r2SCAN, at 300 K with vibrations gives alpha-magnesium dihydride in P42/mnm a V(300 K) from r2SCAN with phonon contributions of 10.47 Å3/atom. Measurements on it find a volume of 10.27 Å³/atom (diffraction).
r2SCAN+rVV10, at 300 K with vibrations predicts that BiB3O6 in C2 has a V(300 K) from r2SCAN with phonon contributions of 10.99 Å3/atom. When BiB3O6 (C2) is measured, the volume is 11.13 Å³/atom (diffraction).
r2SCAN+rVV10, at 300 K with vibrations predicts that orthorhombic caesium lead chloride in Pnma has a V(300 K) from r2SCAN with phonon contributions of 35.50 Å3/atom. In experiments on CsPbCl3 (Pm-3m), the volume is 35.22 Å³/atom (diffraction).
r2SCAN, at 300 K with vibrations gives Mg2Fe(CN)6 in P-31m a V(300 K) from r2SCAN with phonon contributions of 13.25 Å3/atom.
r2SCAN+rVV10, at 300 K with vibrations predicts that rubidium hydroxide (RbOH) in Cmc21 has a V(300 K) from r2SCAN with phonon contributions of 15.96 Å3/atom.
r2SCAN, at 300 K with vibrations predicts that Mg5B6O14 in P-1 has a V(300 K) from r2SCAN with phonon contributions of 9.81 Å3/atom.